We ran HSE06+D3(BJ) on montroydite (HgO) (space group Pnma) and found that its calculated largest E<sub>g</sub> near the Fermi energy is 2.450 eV and its calculated energy gap between occupied and unoccupied states is 2.450 eV. Experiment gives it a band gap of 2.2 eV.
When the neutral v<sub>Ga</sub> defect (site 3 of 3) in Ga<sub>3</sub>In<sub>3</sub>Sc<sub>2</sub>N<sub>8</sub> (space group Cm) (32-atom cell) is calculated with HSE12s (remark: doubtful: the cell, or its vacuum, may be too small for this result), the calculated largest E<sub>g</sub> near the Fermi energy is 1.580 eV, the calculated energy gap between occupied and unoccupied states is 1.580 eV, the net magnetic moment of the simulation cell (spin only) is 1 μ_B and the largest local magnetic moment (spin contribution) is 0.582 μ_B.
We ran r2SCAN+D3(BJ)-ATM on a neutral In vacancy (next to 1 As and 3 P) in In3Ga3P2As4 (space group P3m1) (48-atom cell) (remark: doubtful: the moment doesn't fit the electron count, so bands are partly filled on this k-mesh) and found that its calculated largest E<sub>g</sub> near the Fermi energy is 0.453 eV and its calculated energy gap between occupied and unoccupied states is 0.000 eV.
When Sn<sub>2</sub>Zn<sub>3</sub>O<sub>7</sub> (space group Cmc2<sub>1</sub>) is calculated with r²SCAN, the calculated largest E<sub>g</sub> near the Fermi energy is 1.882 eV and the calculated energy gap between occupied and unoccupied states is 1.882 eV.
When the S<sub>Te</sub> defect (site 2 of 2) in Ba<sub>4</sub>SeTe<sub>3</sub> (space group Pmmm) (1 in 12) is calculated with r2SCANh, the calculated largest E<sub>g</sub> near the Fermi energy is 2.490 eV and the calculated energy gap between occupied and unoccupied states is 2.490 eV.
When In substituting for B (site 2 of 2) in Al2B3N5 (space group I-4m2) (6.67% In) is calculated with HSE06, the calculated largest E<sub>g</sub> near the Fermi energy is 3.803 eV and the calculated energy gap between occupied and unoccupied states is 3.803 eV.
We ran GGA-PBEsol on the Te<sub>Br</sub> defect (2-fold site) in KBr<sub>3</sub> (space group R-3m) (1 in 24) and found that its calculated largest E<sub>g</sub> near the Fermi energy is 0.817 eV and its calculated energy gap between occupied and unoccupied states is 0.000 eV.
When the N<sub>O</sub> defect (4-fold site) in TiZr<sub>3</sub>O<sub>8</sub> (space group P-43m) (12.5% N) is calculated with optB88-vdW+U+SOC, the calculated largest E<sub>g</sub> near the Fermi energy is 2.940 eV and the calculated energy gap between occupied and unoccupied states is 0.000 eV.
We ran HSE06 on the In<sub>Sn</sub> defect (site 1 of 2) in Si<sub>3</sub>Ge<sub>2</sub>Sn (space group Pmm2) (1 in 4) and found that its calculated largest E<sub>g</sub> near the Fermi energy is 0.409 eV and its calculated energy gap between occupied and unoccupied states is 0.000 eV.
We ran r²SCAN on Al<sub>2</sub>ZnSe<sub>4</sub> (space group I-42m) and found that its calculated largest E<sub>g</sub> near the Fermi energy is 2.693 eV and its calculated energy gap between occupied and unoccupied states is 2.693 eV. When Al2ZnSe4 (phase not stated) is measured, the band gap is 3.68 eV (single crystal, 10 K, direct, A exciton series limit, E||c, excitonic reflection spectra).
When Ca<sub>3</sub>C<sub>3</sub>Cl<sub>2</sub> (space group Cmcm) is calculated with HSE12 (remark: doubtful), the calculated largest E<sub>g</sub> near the Fermi energy is 2.287 eV.
We ran HLE17 on the Ga<sub>Sn</sub> defect in Sn<sub>2</sub>Mg<sub>2</sub>PAs<sub>3</sub> (space group C2) (1 in 8) and found that its calculated largest E<sub>g</sub> near the Fermi energy is 1.032 eV and its calculated energy gap between occupied and unoccupied states is 0.000 eV.
We ran r2SCAN+D3(BJ) on O substituting for Cl (site 3 of 3) in AtCl3 (space group Cmc21) (1 in 24) and found that its calculated largest E<sub>g</sub> near the Fermi energy is 1.026 eV and its calculated energy gap between occupied and unoccupied states is 0.300 eV.
We ran DD-RSH-CAM on the In<sub>Cd</sub> defect (site 2 of 2) in Zn<sub>2</sub>CdS<sub>3</sub> (space group Cm) (1 in 6) and found that its calculated largest E<sub>g</sub> near the Fermi energy is 2.175 eV and its largest local magnetic moment (spin contribution) is 0.173 μ_B.
We ran DD-RSH-CAM on the As<sub>O</sub> defect (site 3 of 3) in ScLi<sub>3</sub>B<sub>2</sub>O<sub>6</sub> (space group P2<sub>1</sub>/c) (1 in 24) (remark: doubtful) and found that its calculated largest E<sub>g</sub> near the Fermi energy is 3.302 eV.
We ran HSE06 on the Ga<sub>In</sub> defect (site 3 of 4) in Sn<sub>3</sub>In<sub>4</sub>O<sub>12</sub> (space group P1) (1 in 8) and found that its calculated largest E<sub>g</sub> near the Fermi energy is 2.924 eV and its calculated energy gap between occupied and unoccupied states is 2.924 eV. Experimentally, Sn3In4O12 (R-3) has an optical gap of 3.5 eV (rough estimate from transmission spectrum, degenerate n-type sputtered film, optical transmission).
When the Al<sub>Mo</sub> defect in scheelite-type MoSrO<sub>4</sub> (space group I4<sub>1</sub>/a) (1 in 4) is calculated with BEEF-vdW, the calculated largest E<sub>g</sub> near the Fermi energy is 2.680 eV and the calculated energy gap between occupied and unoccupied states is 0.369 eV.
We ran HSE06 on InGa3P3As (space group Amm2) and found that its calculated largest E<sub>g</sub> near the Fermi energy is 1.719 eV and its calculated energy gap between occupied and unoccupied states is 1.719 eV.
We ran HSE06 on the neutral v<sub>N</sub> defect (next to 1 Al and 3 Ga) in AlGa<sub>5</sub>N<sub>6</sub> (space group C222) (24-atom cell) and found that its calculated largest E<sub>g</sub> near the Fermi energy is 2.267 eV and its calculated energy gap between occupied and unoccupied states is 0.000 eV.
When the Zr<sub>Ba</sub> defect (6-fold site) in palmierite-type V<sub>2</sub>Ba<sub>3</sub>O<sub>8</sub> (16.7% Zr) is calculated with evGW0@r2SCAN (remark: doubtful: the cells may differ in a second way, such as a distortion that only some of them made, so their differences needn't come from the stated change), the calculated largest E<sub>g</sub> near the Fermi energy is 3.274 eV and the calculated energy gap between occupied and unoccupied states is 3.274 eV. In experiments on undoped V2Ba3O8 (R-3m), the band gap is 3.57 eV (powder, UV-vis diffuse reflectance).
When the Sb<sub>S</sub> defect in Zn<sub>3</sub>Rb<sub>2</sub>S<sub>4</sub> (space group Ibam) (1 in 16) is calculated with HSE06, the calculated largest E<sub>g</sub> near the Fermi energy is 1.554 eV, the calculated energy gap between occupied and unoccupied states is 1.390 eV, the net magnetic moment of the simulation cell (spin only) is 1 μ_B and the largest local magnetic moment (spin contribution) is 0.331 μ_B.
We ran mTASK on the Te<sub>Si</sub> defect in SrSiO<sub>3</sub> (space group Pm-3m) (1 in 8) and found that its calculated largest E<sub>g</sub> near the Fermi energy is 5.024 eV and its calculated energy gap between occupied and unoccupied states is 5.024 eV.
We ran HSE06+D3(BJ) on the neutral v<sub>In</sub> defect in InYSe<sub>3</sub> (space group P3m1) (35-atom cell) (remark: doubtful: the moment doesn't fit the electron count, so bands are partly filled on this k-mesh) and found that its calculated largest E<sub>g</sub> near the Fermi energy is 1.498 eV, its calculated energy gap between occupied and unoccupied states is 0.000 eV, its net magnetic moment of the simulation cell (spin only) is 0.500 μ_B and its largest local magnetic moment (spin contribution) is 0.235 μ_B.
When Si substituting for N (site 1 of 3) in InGa3Al2N6 (space group C2) (1 in 18) is calculated with HSE06 (remark: doubtful), the calculated largest E<sub>g</sub> near the Fermi energy is 1.062 eV.